We ran SevenNet-0 (machine-learned potential) on LuTaN2F2 (P-4m2, tetragonal) (remark: without LO-TO splitting) and found that its highest Γ-point phonon frequency is 605 cm⁻¹. When HfMoN2 (P-6m2, hexagonal) is calculated with PBE (remark: without LO-TO splitting), the highest Γ-point phonon frequency is 520 cm⁻¹. When YPbPS (P4/mmm, tetragonal) (-4.5% biaxial strain in the (001) plane) is calculated with PBE (remark: without LO-TO splitting), the highest Γ-point phonon frequency is 273 cm⁻¹. We ran PBE on ordered In0.5Ga0.5N (P-4m2, tetragonal) (remark: without LO-TO splitting) and found that its highest Γ-point phonon frequency is 591 cm⁻¹. We ran PET-OMAD-S (machine-learned potential) on In5AlP2Sb4 (P3m1) (remark: without LO-TO splitting) and found that its highest Γ-point phonon frequency is 412 cm⁻¹. When IrRh2Al (P4/mmm, tetragonal) is calculated with PET-OMat-S (machine-learned potential) (remark: without LO-TO splitting), the highest Γ-point phonon frequency is 319 cm⁻¹. We ran PBE on Os (P63/mmc) (+2% biaxial strain in the (11-20) plane) (remark: without LO-TO splitting) and found that its highest Γ-point phonon frequency is 184 cm⁻¹. When tetragonal platinum(II) sulfide is calculated with optB88-vdW (remark: without LO-TO splitting), the highest Γ-point phonon frequency is 460 cm⁻¹. We ran optB88-vdW on marcasite-type osmium diantimonide (remark: without LO-TO splitting) and found that its highest Γ-point phonon frequency is 219 cm⁻¹. When WMoGeSi3 (Cm) is calculated with PET-MAD-S 1.6 (machine-learned potential) (remark: without LO-TO splitting), the highest Γ-point phonon frequency is 414 cm⁻¹. We ran MACE-MPA-0 (machine-learned potential) on Sn2CSi5 (Cm, monoclinic) (remark: without LO-TO splitting) and found that its highest Γ-point phonon frequency is 538 cm⁻¹. In experiments on unstrained TaNO (P21/c), the highest zone-centre phonon is 835 cm⁻¹ (powder, Raman at ambient conditions). We ran r²SCAN on beta-TaNO (P2_1/c, monoclinic) (-3.6% uniaxial strain along [001]) (remark: without LO-TO splitting) and found that its highest Γ-point phonon frequency is 870 cm⁻¹. We ran PBE on ScGaN2 (R-3m) (on the lattice of ScInN2) (remark: without LO-TO splitting) and found that its highest Γ-point phonon frequency is 544 cm⁻¹. We ran MACE-MPA-0+D3(BJ) (machine-learned potential) on Zn2SbI (P3m1, trigonal) (remark: without LO-TO splitting) and found that its highest Γ-point phonon frequency is 212 cm⁻¹. When ThGa2C (R-3m, rhombohedral) is calculated with r²SCAN (remark: without LO-TO splitting), the highest Γ-point phonon frequency is 974 cm⁻¹. When Ni3Au (R-3m) is calculated with EAM (force field) (remark: without LO-TO splitting), the highest Γ-point phonon frequency is 275 cm⁻¹. We ran MACE-MPA-0 (machine-learned potential) on ordered W0.25Mo0.75Ni (P-6m2, hexagonal) (remark: without LO-TO splitting) and found that its highest Γ-point phonon frequency is 193 cm⁻¹. When a sheet of ordered GaSe0.5S0.5 is calculated with PBE (remark: without LO-TO splitting), the highest Γ-point phonon frequency is 325 cm⁻¹. Experimentally, CdSe (F-43m) has a zone-centre TO phonon of 169 cm⁻¹ (zincblende, 300 K). We ran PBE+D4 on sphalerite-type cadmium selenide (remark: without LO-TO splitting) and found that its highest Γ-point phonon frequency is 169 cm⁻¹. When TiWAl6 (P4/mmm) is calculated with r²SCAN (remark: without LO-TO splitting), the highest Γ-point phonon frequency is 383 cm⁻¹. When Cu2AgZn (Fm-3m, cubic) is calculated with r²SCAN (remark: without LO-TO splitting), the highest Γ-point phonon frequency is 200 cm⁻¹. We ran PBEsol on AlB2-type lutetium diboride (remark: without LO-TO splitting) and found that its highest Γ-point phonon frequency is 696 cm⁻¹. We ran PBEsol on BAl3Sb2As2 (Amm2) (remark: without LO-TO splitting) and found that its highest Γ-point phonon frequency is 501 cm⁻¹. We ran LDA on a sheet of ordered InSe0.5S0.5 (remark: without LO-TO splitting) and found that its highest Γ-point phonon frequency is 280 cm⁻¹. When ordered Cd0.5Zn0.5O (P3m1, trigonal) (-2.25% biaxial strain in the (0001) plane) is calculated with PBEsol (remark: without LO-TO splitting), the highest Γ-point phonon frequency is 558 cm⁻¹. When delta-tungsten carbide (-3% biaxial strain in the (0001) plane) is calculated with PBEsol (remark: without LO-TO splitting), the highest Γ-point phonon frequency is 655 cm⁻¹. We ran PBE on BaMg2Bi2 (P-3m1, trigonal) (+3% biaxial strain in the (0001) plane, other dimensions held) (remark: without LO-TO splitting) and found that its highest Γ-point phonon frequency is 211 cm⁻¹. In the lab, unstrained CuInO2 (3-layer polytype, R-3m) shows a highest zone-centre phonon of 678 cm⁻¹ (powder, Raman). When 2H-copper indium oxide (P6_3/mmc, hexagonal) (+0.8% biaxial strain in the (11-20) plane) is calculated with PBE (remark: without LO-TO splitting), the highest Γ-point phonon frequency is 661 cm⁻¹. When ZnRuP2 (R3m, rhombohedral) is calculated with PET-OMat-S (machine-learned potential) (remark: without LO-TO splitting), the highest Γ-point phonon frequency is 398 cm⁻¹. We ran WC on lithium aluminum disulfide (LiAlS2) (P3m1, trigonal) (+3% biaxial strain in the (0001) plane) (remark: without LO-TO splitting) and found that its highest Γ-point phonon frequency is 546 cm⁻¹. Measurements on unstrained InSe (γ (3R), R3m) find a highest zone-centre phonon of 225 cm⁻¹ (single crystal, A1 nonpolar mode, Raman scattering). When monoclinic InSe (C2/m) (+2.25% biaxial strain in the (010) plane, other dimensions held) is calculated with PET-OMAD-S+D3(BJ) (machine-learned potential) (remark: without LO-TO splitting), the highest Γ-point phonon frequency is 203 cm⁻¹. As measured, AlAs (F-43m) has a highest zone-centre phonon of 363 cm⁻¹ (zinc blende, Raman). We ran PBE on zinc-blende AlAs (F-43m) (remark: without LO-TO splitting) and found that its highest Γ-point phonon frequency is 346 cm⁻¹.